First-principles data

Rb2ZrBr5I in #107 was studied in DFT (PBEsol) (remark: without LO-TO splitting), where its top optical phonon equals 228 cm-1.
Within PET-OMat-S (machine-learned potential), AgTaNb2W4 in C2/m (remark: without LO-TO splitting) is found to have a top optical phonon of 260 cm-1.
Within r2SCAN+D3(BJ), Rb2SrCdCl6 in #225 (remark: without LO-TO splitting) is found to have a top optical phonon of 300 cm-1.
Within rVV10, orthorhombic GeS (+0.8% uniaxial strain along [001]) (remark: without LO-TO splitting) is found to have a top optical phonon of 310 cm-1.
LiZn2ScSe4 in #121 (on the lattice of LiZn2GaSe4) was studied in hybrid DFT (HSE06) (remark: without LO-TO splitting), where its top optical phonon equals 389 cm-1.
Nb4Ta3Mo2 in #164 was studied in DFT (PBEsol) (remark: without LO-TO splitting), where its top optical phonon equals 220 cm-1.
Within SOGGA, trigonal BaSi2 in P-3m1 (+0.75% biaxial strain in the (10-10) plane) (remark: without LO-TO splitting) is found to have a top optical phonon of 429 cm-1. As measured, BaSi2 (orthorhombic, Pnma) has a highest zone-centre phonon of 486 cm⁻¹ (film, Raman microscopy).
Cd4SSeTe2 in #111 (+4.5% shear strain between [001] and [100]) was studied in DFT (r2SCAN) (remark: without LO-TO splitting), where its top optical phonon equals 239 cm-1.